{"formula": "Ni₀.₂₅Cu₀.₇₅Nb₂O₆", "sg": "Pbcn", "case": "statistically disordered mixed crystal", "xc": "HSE06 hybrid DFT", "calculated E_gap [eV]": 3.5}
{"formula": "titanium niobium carbide (Ti₅NbC₆)", "sg": "C2/m", "xc": "r2SCAN meta-GGA", "calculated E_gap [eV]": 0.0}
{"formula": "Gd0.5Sc0.5AlO3", "sg": "Pnma", "case": "random alloy", "xc": "HSE06 hybrid DFT", "calculated E_gap [eV]": 6.4}
{"formula": "CuGaTeS", "sg": "I-42d", "case": "random alloy", "xc": "HSE06 hybrid DFT", "calculated E_gap [eV]": 1.3}
{"formula": "InP0.622As0.378", "sg": "F-43m", "case": "random alloy", "xc": "HSE06 hybrid DFT", "calculated E_gap [eV]": 1.0}
{"formula": "Ge0.933Ru0.067Te", "sg": "R3m", "case": "random alloy", "xc": "HSE06 hybrid DFT", "calculated E_gap [eV]": 0.6}
{"formula": "Cd0.104Zn0.896S", "sg": "P63mc", "case": "random alloy", "xc": "HSE06 hybrid DFT", "calculated E_gap [eV]": 3.3}
{"formula": "lanthanum nickel oxide (La₁₆Ni₈O₃₃)", "sg": "I4̄", "xc": "r2SCAN meta-GGA", "calculated E_gap [eV]": 0.0}
{"formula": "(Ni₀.₈₇₅Mg₀.₁₂₅)₂GeO₄", "sg": "Fd3̄m", "case": "statistically disordered mixed crystal", "xc": "HSE06 hybrid DFT", "calculated E_gap [eV]": 4.0}
{"formula": "rutile-type CoF₂", "xc": "r2SCAN+U", "calculated E_gap [eV]": 3.8}
{"formula": "Hf0.35Zr0.65Se3", "sg": "P21/m", "case": "random alloy", "xc": "HSE06 hybrid DFT", "calculated E_gap [eV]": 1.0}
{"formula": "Y0.75Pr0.25VO3", "sg": "Pnma", "case": "random alloy", "xc": "HSE06 hybrid DFT", "remark": "4f levels left out", "calculated E_gap [eV]": 2.4}
{"formula": "cobalt indium oxide (Co₃In₂O₈)", "sg": "C2/m", "xc": "r2SCAN meta-GGA", "calculated E_gap [eV]": 0.0}
{"formula": "CaV₀.₇₅Fe₀.₂₅O₃", "sg": "Pnma", "case": "statistically disordered mixed crystal", "xc": "HSE06 hybrid DFT", "calculated E_gap [eV]": 2.0}
{"formula": "B₀.₉₂₃In₀.₀₇₇P", "sg": "F4̄3m", "case": "statistically disordered mixed crystal", "xc": "HSE06 hybrid DFT", "calculated E_gap [eV]": 1.8}
{"formula": "2H-NbSe₂", "xc": "r2SCAN+rVV10", "calculated E_gap [eV]": 0.0, "experiment": "band gap 0 eV (a metal, no gap)"}
{"formula": "AgNb2Se4S2", "sg": "C2/m", "xc": "r2SCAN+rVV10", "calculated E_gap [eV]": 0.0}
{"formula": "Gd₂Ti₀.₇₅Sn₁.₂₅O₇", "sg": "Fd3̄m", "case": "statistically disordered mixed crystal", "xc": "HSE06 hybrid DFT", "calculated E_gap [eV]": 4.8}
{"formula": "KTaOBr₄", "sg": "C2", "xc": "r2SCAN+rVV10", "calculated E_gap [eV]": 2.5}
{"formula": "W₀.₇₃₈Mo₀.₂₆₂S₂", "sg": "P6₃/mmc", "case": "statistically disordered mixed crystal", "xc": "HSE06 hybrid DFT", "calculated E_gap [eV]": 1.5}
{"formula": "SrMo0.25Fe0.75O3", "sg": "P4/mmm", "case": "random alloy", "xc": "HSE06 hybrid DFT", "calculated E_gap [eV]": 1.1}
{"formula": "Ge0.938Mg0.062Se", "sg": "Pnma", "case": "random alloy", "xc": "HSE06 hybrid DFT", "calculated E_gap [eV]": 1.5}
{"formula": "titanium vanadium oxide (TiVO₃)", "sg": "R3c", "xc": "r2SCAN+U", "calculated E_gap [eV]": 0.8}
{"formula": "CrSbS₃", "sg": "P2₁/m", "xc": "r2SCAN+rVV10", "calculated E_gap [eV]": 0.4, "experiment": "CrSbS3 (Pnma): band gap 0.9 eV (resistivity against temperature)"}